We ran r²SCAN+SOC on PdSnSb2 (Cmmm, No. 65) and found that its DOS within ~0.2 eV of E_F is 0.532 states/eV per atom and its mean carrier speed at the Fermi energy is 7.672 10⁵ m/s.
When W2CuCS2 (P3m1, No. 156) is calculated with DFT (r2SCAN), the theoretical density is 9.823 g/cm^3, the mean nearest-neighbor separation is 2.198 Å, the lattice parameter along the a axis is 3.382 Å, the c-axis length is 8.656 Å and the first-shell ⟨d⟩ at the W site is 2.284 Å.
When pyrite-type tin dioxide is calculated with hybrid DFT (HSE06), the lattice parameter along the a axis is 5.087 Å, the theoretical density is 7.606 g/cm^3, the mean nearest-neighbor separation is 2.077 Å and the average distance d_avg from Sn to the 6 nearest atoms is 2.077 Å. Experiment gives SnO2 (tetragonal, hexagonal or orthorhombic) a density of 6.95 g/cm³.
When magnetite (iron(II,III) oxide) (Fd-3m, No. 227) (-3% uniaxial strain along [001]) is calculated with DFT (r2SCAN), the V/N is 11 A^3/atom. In experiments on unstrained Fe3O4 (Fd-3m), the volume is 10.56 Å³/atom (diffraction).
We ran PET-MAD-S 1.6 (machine-learned potential) on Zr4C2AsSe (P-6m2, No. 187) and found that its formation enthalpy is -1.3 eV atom⁻¹.
When Ge5C3 (Cm) is calculated with DFT (PBEsol), the lowest zone-centre optic mode frequency (negative when imaginary) is 77.23 cm^-1.
When TaRuCu2 (I4/mmm) is calculated with PET-MAD-S 1.6 (machine-learned potential), the K_0 is 189 GPa.
We ran PET-OMat-S (machine-learned potential) on YHfAg4 (Cmmm, No. 65) and found that its lowest zone-centre optic mode frequency (negative when imaginary) is 29.45 cm^-1.
We ran DFT (r2SCAN) on GaAl5PAs5 (P3m1, No. 156) (-2.4% biaxial strain in the (0001) plane) and found that its ε(0) is 10.
When Bi4Sb2S3 (P-3m1, No. 164) (+2.25% biaxial strain in the (0001) plane) is calculated with PET-OMat-S+D3(BJ) (machine-learned potential), the energy relative to the unstrained structure is 5.774 meV atom⁻¹ and the average in-plane stress (σ_xx + σ_yy)/2 (tensile > 0) is 1.472 GPa.
When AlGeP (R3m, No. 160) is calculated with DFT (r2SCAN), the m_e* is 0.28 m_e.
When MgTlAlSeTe3 (P1) is calculated with hybrid DFT (HSE06), the computed smallest valence-to-conduction band gap at the same k-point is 1.531 eV.
When Ba2LaNbO6 (R-3) (+0.8% biaxial strain in the (0001) plane) is calculated with DFT (r2SCAN), the energy relative to the unstrained structure is 1.431 meV atom⁻¹ and the average in-plane stress (σ_xx + σ_yy)/2 (tensile > 0) is 1.778 GPa.
When Cs2NiF5 (P4/mmm) (-3.6% uniaxial strain along [001]) is calculated with DFT (PBEsol), the V/N is 20 A^3/atom.
We ran PBEsol+D3 on 2H-SnS2 (P-3m1) (+1.2% shear strain between [0001] and [11-20]) and found that its computed smallest valence-to-conduction band gap at the same k-point is 1.835 eV. Experiment gives unstrained SnS2 (CdI2 type (C6), P-3m1) a smallest direct gap of 2.88 eV (direct transition, optical absorption).
We ran rMS-RPBEl on V5Al (Cmmm) (at 5 GPa) and found that its computed energy band gap is 0.0 eV.
When NbRh3 (Pm-3m) is calculated with r²SCAN+SOC, the DOS within ~0.2 eV of E_F is 0.526 states/eV per atom.
When kesterite Cu2ZnGeTe4 is calculated with SevenNet-l3i5 (machine-learned potential), the lowest zone-centre optic mode frequency (negative when imaginary) is 51.16 cm^-1.
We ran SCAN on In4N3Sb (Pmm2) (remark: doubtful: it includes the strain energy of another functional's geometry) and found that its formation enthalpy is 0.1 eV atom⁻¹.
We ran hybrid DFT (HSE06) on CaCd2ZnSe4 (R3m, No. 160) and found that its lowest zone-centre optic mode frequency (negative when imaginary) is 21.59 cm^-1.
When Y2Sc2As3S (Cmmm, No. 65) is calculated with WC (remark: doubtful: it includes the strain energy of another functional's geometry), the ΔE_mix vs. Cmmm Sc4As3S and Cmmm Y4As3S is 53.00 meV atom⁻¹.
When Y2Sc2InN5 (Immm, No. 71) is calculated with PET-OMAD-S (machine-learned potential), the modulus of rigidity (Hill average) is 117.7 GPa, the VRH Young's modulus is 288.0 GPa, the ν_VRH is 0.223, the v_L (polycrystal) is 7.479 km s⁻¹, the polycrystalline transverse sound velocity is 4.465 km s⁻¹ and the Debye temperature from elastic wave velocities is 630.2 K.
When Ta6Ag3Au (Amm2, No. 38) is calculated with PET-OMat-S (machine-learned potential), the polycrystalline transverse sound velocity is 2.000 km s⁻¹ and the Debye temperature from elastic wave velocities is 255.6 K.
We ran PET-OMat-S+D3(BJ) (machine-learned potential) on SrCa2As2 (P-3m1) and found that its second-order elastic constant C44 is 33.44 GPa, its ν_VRH is 0.263, its v_L (polycrystal) is 4.381 km s⁻¹, its polycrystalline transverse sound velocity is 2.483 km s⁻¹ and its Debye temperature from elastic wave velocities is 265.7 K.
We ran OFR2 on Sc2PBi (P63/mmc) (+1% biaxial strain in the (11-20) plane) and found that its V/N is 22 A^3/atom.
When Sn2Ge3 (R3m, No. 160) is calculated with optB88-vdW, the DOS within ~0.4 eV of E_F is 0.076 states/eV per atom.
We ran DFT (PBEsol) on La2Ag4ZnIn3 (Amm2) (+4.5% shear strain between [100] and [010]) and found that its computed energy band gap is 0.0 eV.
We ran DFT (PBEsol) on Sr2SbBr (I41/amd, No. 141) and found that its hole effective mass m_h* harmonically averaged over directions is 0.337 m_e, its modulus of rigidity (Hill average) is 17.49 GPa, its VRH Young's modulus is 43.32 GPa, its second-order elastic constant C11 is 80.13 GPa, its second-order elastic constant C12 is 10.21 GPa and its second-order elastic constant C13 is 9.64 GPa.
We ran DFT (PBEsol) on Nb3Ru4Ag (I4/mmm, No. 139) and found that its K_0 is 246 GPa.
When InGaAlBAs4 (I-4, No. 82) is calculated with DFT (r2SCAN) (remark: doubtful), the m_e* is 0.23 m_e.
When Ca3NSb (P63/mmc, No. 194) is calculated with DFT-LDA, the formation enthalpy is -1.2 eV atom⁻¹.
We ran DFT-LDA on Ru2Pt (P-62m, No. 189) and found that its V/N is 14 A^3/atom.